Simulation summary

Calculations on Mo2HfN3 (space group C2/m) (+1.6% biaxial strain parallel to (010)) with PBEsol yield a largest Mo–ligand distance in the first coordination shell of 2.254 Å and a strain perpendicular to the (010) plane of -1.190 %.

Calculations on Ti2CSn MAX phase with PBE yield a theoretical density of 6.240 g/cm3, an avg. NN distance rNN of 2.351 Å, a unit-cell parameter a of 3.177 Å, a unit cell dimension c of 13.79 Å and an average of the 3 shortest interatomic distances from the Ti site of 2.144 Å. Measurements on Ti2CSn (P63/mmc) find a density of 6.36 g/cm³ (211 MAX phase, theoretical density from lattice parameters) and a = 3.163, c = 13.679 Å (211 MAX phase).

Calculations on Pb2RbTlI6 (space group P4/mmm) with PBEsol yield an average volume per atom of 48 Å³/atom.

Calculations on ordered Mg0.5Zn0.5O (space group P-4m2) with HSE06@PBE yield a calculated Eg (direct) of 3.597 eV. When Mg0.5Zn0.5O (alloy, P63mc) is measured, the band gap is 4.5 eV (film).

With PET-OMat-S (machine-learned potential), we obtain for PtCo2Si6 (space group Immm) an average volume per atom of 14 Å³/atom.

With AM05, we obtain for W a C44 of 158.1 GPa, a polycrystalline Poisson's ratio ν (Hill average) of 0.292, an aggregate compressional wave velocity VP of 5.337 km s⁻¹, a transverse acoustic velocity vT in polycrystalline form of 2.890 km s⁻¹ and a Debye temperature from elastic constants of 383.3 K. Measurements on it find a C44 of 151.4 GPa (cubic, single crystal, 293 K), a Poisson's ratio of 0.278 (treated as isotropic solid), a longitudinal speed of sound of 5174 m/s (bcc, 298 K), a transverse speed of sound of 2.86 km/s (298 K) and a Debye temperature of 383 K (calorimetric, low-temperature limit).

Calculations on RuHfSr2O6 (space group P4/mmm) (under 5 GPa) with PBE yield a DOS within ~0.2 eV of EF of 0.458 states/eV per atom.

With LDA, we obtain for BaCoF4 (space group Cmc21) (+0.5% biaxial strain in the (001) plane) a magnetic moment per atom of 0.5 μ_B/atom.

With LDA, we obtain for Fe3Mn (space group C2/m) (ε_[100] = +0.75%, uniaxial) a largest Fe–ligand distance in the first coordination shell of 2.417 Å and a ⟨ε⊥⟩ of -0.158 %.

Calculations on SnTiSr2O6 (space group C2/m) with LDA yield an average volume per atom of 12 Å³/atom.

With r²SCAN+rVV10, we obtain for ordered TaMoSe0.5Te3.5 (space group Pm) (+0.75% biaxial strain parallel to (001)) an average volume per atom of 26 Å³/atom.

Calculations on HfGe2Si3N8 (space group C2) with SevenNet-0 (machine-learned potential) yield a minimum optical phonon frequency ω_min at the Γ point (imaginary modes negative) of 98.36 cm^-1.